Ag1 Cu1 S4 [P2/m, no. 10] by r2SCANh -> formation energy -0.1 eV per atom
Gd1 Pb3 [Pm-3m, no. 221] by PBE -> formation energy -0.3 eV per atom; vs lab value: formation enthalpy -180 kJ/mol, or -0.466 eV per atom (give or take 0.021, a preliminary result, at room temperature, by direct calorimetry)